DFT results

Formula; Space group; System; Functional; Remark; Result; expt.
niobium nitride (NbN); I41md; -; CHGNet 0.3.0 (machine-learned potential); -; "VRH shear modulus G 78.54 GPa; Young's modulus (Voigt–Reuss–Hill average) 222.4 GPa; single-crystal elastic constant C11 666.8 GPa; single-crystal elastic constant C12 401.3 GPa; single-crystal elastic constant C13 374.6 GPa; single-crystal elastic constant C33 457.8 GPa"; "NbN (hexagonal epsilon-NbN, P63/mmc): shear modulus = 200.5 GPa (ceramic, 300 K, ultrasonic interferometry); NbN (hexagonal): Young's modulus = 480 GPa"
K5PS4Cl2; Amm2; -; DFT (PBE); -; "VRH shear modulus G 6.40 GPa; Young's modulus (Voigt–Reuss–Hill average) 16.47 GPa; Poisson's ratio ν_H in the Hill approximation 0.287; polycrystalline P-wave velocity 3.418 km s⁻¹; transverse elastic wave velocity in the polycrystal 1.869 km s⁻¹"; -
Fe2Co3Pt3; P4mm; -; PET-OMat-S (machine-learned potential); -; "VRH shear modulus G 88.51 GPa; Young's modulus (Voigt–Reuss–Hill average) 220.2 GPa; single-crystal elastic constant C11 215.4 GPa; single-crystal elastic constant C12 101.3 GPa; single-crystal elastic constant C13 110.8 GPa; single-crystal elastic constant C33 213.8 GPa"; -
Mo2Se3Te; P-3m1; -; PBE+D3(BJ); -; "VRH shear modulus G 40.47 GPa; Young's modulus (Voigt–Reuss–Hill average) 97.01 GPa; single-crystal elastic constant C11 172.3 GPa; single-crystal elastic constant C12 37.37 GPa; single-crystal elastic constant C13 13.99 GPa"; -
cubic calcium titanate; -; -; DFT (r2SCAN); -; "VRH shear modulus G 116.4 GPa; Young's modulus (Voigt–Reuss–Hill average) 291.3 GPa; single-crystal elastic constant C11 372.7 GPa; single-crystal elastic constant C12 105.9 GPa; single-crystal elastic constant C44 106.3 GPa"; CaTiO3 (Pnma): shear modulus = 106 GPa (ultrasonic interferometry)
RuNi3Si4; Pm; -; SevenNet-0 (machine-learned potential); -; "VRH shear modulus G 44.95 GPa; Young's modulus (Voigt–Reuss–Hill average) 123.8 GPa; Poisson's ratio ν_H in the Hill approximation 0.377; polycrystalline P-wave velocity 5.962 km s⁻¹; transverse elastic wave velocity in the polycrystal 2.651 km s⁻¹; Debye temperature derived from elastic moduli 382.3 K"; -
GeTi2O6; C222; -; rigid-ion Morse (force field); -; "VRH shear modulus G 18.61 GPa; Young's modulus (Voigt–Reuss–Hill average) 52.49 GPa; Poisson's ratio ν_H in the Hill approximation 0.410; polycrystalline P-wave velocity 6.814 km s⁻¹; transverse elastic wave velocity in the polycrystal 2.655 km s⁻¹; Debye temperature derived from elastic moduli 338.9 K"; -
Th2PO2I; P4mm; -; MACE-MPA-0 (machine-learned potential); -; "VRH shear modulus G 34.23 GPa; Young's modulus (Voigt–Reuss–Hill average) 76.49 GPa; single-crystal elastic constant C11 155.5 GPa; single-crystal elastic constant C12 22.43 GPa; single-crystal elastic constant C13 6.86 GPa; single-crystal elastic constant C33 24.38 GPa"; -
Li2MnTa3O8; R3m; -; MACE-MPA-0 (machine-learned potential); -; "VRH shear modulus G 29.31 GPa; Young's modulus (Voigt–Reuss–Hill average) 79.49 GPa; single-crystal elastic constant C11 188.8 GPa; single-crystal elastic constant C12 100.7 GPa; single-crystal elastic constant C13 49.91 GPa; single-crystal elastic constant C33 106.8 GPa"; -
ZrVSi4; P2; -; MACE-MPA-0 (machine-learned potential); -; "VRH shear modulus G 104.7 GPa; Young's modulus (Voigt–Reuss–Hill average) 259.0 GPa; Poisson's ratio ν_H in the Hill approximation 0.237; polycrystalline P-wave velocity 7.917 km s⁻¹; transverse elastic wave velocity in the polycrystal 4.646 km s⁻¹; Debye temperature derived from elastic moduli 628.4 K"; -
Ta2NbMoCo8; P3m1; -; PET-OMat-S (machine-learned potential); -; "VRH shear modulus G 99.18 GPa; Young's modulus (Voigt–Reuss–Hill average) 256.4 GPa; single-crystal elastic constant C11 368.7 GPa; single-crystal elastic constant C12 136.5 GPa; single-crystal elastic constant C13 126.9 GPa; single-crystal elastic constant C33 339.1 GPa"; -
ordered Si0.5Sn0.5; Pm-3m; -; PET-MAD-S 1.6 (machine-learned potential); -; "VRH shear modulus G 5.20 GPa; Young's modulus (Voigt–Reuss–Hill average) 15.15 GPa; relative energy vs. the P3m1 polymorph 542.0 meV/atom; Poisson's ratio ν_H in the Hill approximation 0.458"; -
Co3Te4; Fd-3m; -; MACE-MPA-0 (machine-learned potential); -; "VRH shear modulus G 43.28 GPa; Young's modulus (Voigt–Reuss–Hill average) 112.0 GPa; single-crystal elastic constant C11 160.9 GPa; single-crystal elastic constant C12 55.20 GPa; single-crystal elastic constant C44 37.86 GPa; Poisson's ratio ν_H in the Hill approximation 0.294"; -
SnSi7; P-4m2; on the lattice of GeSi7; PET-OMat-S (machine-learned potential); -; "VRH shear modulus G 49.36 GPa; Young's modulus (Voigt–Reuss–Hill average) 127.1 GPa; single-crystal elastic constant C11 174.3 GPa; single-crystal elastic constant C12 49.89 GPa; single-crystal elastic constant C13 75.60 GPa; single-crystal elastic constant C33 144.8 GPa"; -
Ba3RhTaO7; I4mm; -; MACE-MPA-0 (machine-learned potential); -; "VRH shear modulus G 46.48 GPa; Young's modulus (Voigt–Reuss–Hill average) 122.0 GPa; single-crystal elastic constant C11 203.0 GPa; single-crystal elastic constant C12 74.05 GPa; single-crystal elastic constant C13 73.18 GPa; single-crystal elastic constant C33 143.8 GPa"; -
CoNi4Si10; R-3m; -; MACE-MPA-0 (machine-learned potential); -; "VRH shear modulus G 55.77 GPa; Young's modulus (Voigt–Reuss–Hill average) 151.1 GPa; single-crystal elastic constant C11 255.5 GPa; single-crystal elastic constant C12 136.8 GPa; single-crystal elastic constant C13 127.8 GPa; single-crystal elastic constant C33 265.5 GPa"; -
half-Heusler LuNiSb; F-43m; -; DFT (PBEsol); -; "VRH shear modulus G 68.49 GPa; Young's modulus (Voigt–Reuss–Hill average) 169.8 GPa; single-crystal elastic constant C11 216.4 GPa; single-crystal elastic constant C12 54.84 GPa; single-crystal elastic constant C44 61.34 GPa"; -
AlBNSb; P-6m2; -; PET-MAD-S 1.6+D3(BJ) (machine-learned potential); -; "VRH shear modulus G 40.42 GPa; Young's modulus (Voigt–Reuss–Hill average) 102.1 GPa; single-crystal elastic constant C11 344.4 GPa; single-crystal elastic constant C12 145.8 GPa; single-crystal elastic constant C13 9.42 GPa; single-crystal elastic constant C33 29.02 GPa"; -
Cu3In2ScO6; P-3m1; -; DFT (PBEsol); -; "VRH shear modulus G 39.82 GPa; Young's modulus (Voigt–Reuss–Hill average) 109.0 GPa; single-crystal elastic constant C11 189.2 GPa; single-crystal elastic constant C12 75.76 GPa; single-crystal elastic constant C13 109.0 GPa"; -
fcc iron; Fm-3m; -; PET-OMat-S (machine-learned potential); not the ground state; "VRH shear modulus G 99.28 GPa; Young's modulus (Voigt–Reuss–Hill average) 226.6 GPa; single-crystal elastic constant C11 164.8 GPa; single-crystal elastic constant C12 75.64 GPa; single-crystal elastic constant C44 168.3 GPa; Poisson's ratio ν_H in the Hill approximation 0.141"; "Young's modulus = 120 GPa (austenite (fcc), 1185 K, dynamic technique), C11 = 154 GPa (γ (fcc), single crystal, 1428 K, adiabatic, approximate), C12 = 122 GPa (fcc, 1428 K), C44 = 77 GPa (fcc, 1428 K); Fe (Im-3m): shear modulus = 81.6 GPa (293 K, soft); Fe (α, bcc, Im-3m): Poisson's ratio = 0.29"
Zr3Ge3N8; R-3m; -; PET-OMAD-S (machine-learned potential); -; "VRH shear modulus G 111.5 GPa; Young's modulus (Voigt–Reuss–Hill average) 283.8 GPa; single-crystal elastic constant C11 373.6 GPa; single-crystal elastic constant C12 128.9 GPa; single-crystal elastic constant C13 115.2 GPa; single-crystal elastic constant C33 409.5 GPa"; -
GaAl2PAs2; I-4m2; -; PET-OMAD-S (machine-learned potential); -; "VRH shear modulus G 38.19 GPa; Young's modulus (Voigt–Reuss–Hill average) 97.17 GPa; single-crystal elastic constant C11 131.1 GPa; single-crystal elastic constant C12 29.21 GPa; single-crystal elastic constant C13 53.88 GPa; single-crystal elastic constant C33 103.6 GPa"; -
silver nitrate (AgNO3); R3m; -; DFT (PBEsol); -; "VRH shear modulus G 5.17 GPa; Young's modulus (Voigt–Reuss–Hill average) 14.93 GPa; Poisson's ratio ν_H in the Hill approximation 0.442"; -
CuZnSi2O6; R3; -; SevenNet-l3i5 (machine-learned potential); -; "VRH shear modulus G 32.99 GPa; Young's modulus (Voigt–Reuss–Hill average) 93.19 GPa; single-crystal elastic constant C11 337.8 GPa; single-crystal elastic constant C12 144.6 GPa; single-crystal elastic constant C13 92.39 GPa; single-crystal elastic constant C33 280.3 GPa"; -
In3Na5O4; Cmmm; -; MACE-MPA-0 (machine-learned potential); -; "VRH shear modulus G 28.50 GPa; Young's modulus (Voigt–Reuss–Hill average) 68.53 GPa; Poisson's ratio ν_H in the Hill approximation 0.202; polycrystalline P-wave velocity 4.293 km s⁻¹; transverse elastic wave velocity in the polycrystal 2.623 km s⁻¹; Debye temperature derived from elastic moduli 332.2 K"; -
BaPbF6; R-3m; -; SevenNet-0 (machine-learned potential); -; "VRH shear modulus G 12.29 GPa; Young's modulus (Voigt–Reuss–Hill average) 33.76 GPa; single-crystal elastic constant C11 61.71 GPa; single-crystal elastic constant C12 43.01 GPa; single-crystal elastic constant C13 26.49 GPa; single-crystal elastic constant C33 86.11 GPa"; -
ordered InP0.6As0.4; R3m; -; GFN1-xTB (tight binding); -; "VRH shear modulus G 19.40 GPa; Young's modulus (Voigt–Reuss–Hill average) 52.64 GPa; single-crystal elastic constant C11 91.56 GPa; single-crystal elastic constant C12 48.08 GPa; single-crystal elastic constant C13 43.10 GPa; single-crystal elastic constant C33 99.39 GPa"; -
LaMn4Ga8; I4/mmm; -; PET-OMat-S (machine-learned potential); -; "VRH shear modulus G 48.92 GPa; Young's modulus (Voigt–Reuss–Hill average) 120.5 GPa; single-crystal elastic constant C11 147.8 GPa; single-crystal elastic constant C12 55.82 GPa; single-crystal elastic constant C13 26.32 GPa; single-crystal elastic constant C33 161.8 GPa"; -
Sc4YN5; C2/m; -; DFT (PBE); -; "VRH shear modulus G 141.8 GPa; Young's modulus (Voigt–Reuss–Hill average) 339.1 GPa; Poisson's ratio ν_H in the Hill approximation 0.196; polycrystalline P-wave velocity 8.999 km s⁻¹; transverse elastic wave velocity in the polycrystal 5.536 km s⁻¹; Debye temperature derived from elastic moduli 791.0 K"; -
PtPd3SiGe3; Pm; -; SevenNet-l3i5 (machine-learned potential); -; "VRH shear modulus G 27.20 GPa; Young's modulus (Voigt–Reuss–Hill average) 76.09 GPa"; -
fluorite-type PtIn2; -; -; PET-OMat-S (machine-learned potential); -; "VRH shear modulus G 22.58 GPa; Young's modulus (Voigt–Reuss–Hill average) 62.32 GPa; single-crystal elastic constant C11 112.7 GPa; single-crystal elastic constant C12 73.48 GPa; single-crystal elastic constant C44 24.83 GPa"; -
TaWCo6; P-6m2; -; PET-OMat-S (machine-learned potential); -; "VRH shear modulus G 124.1 GPa; Young's modulus (Voigt–Reuss–Hill average) 318.1 GPa; single-crystal elastic constant C11 423.5 GPa; single-crystal elastic constant C12 173.5 GPa; single-crystal elastic constant C13 135.8 GPa; single-crystal elastic constant C33 446.3 GPa"; -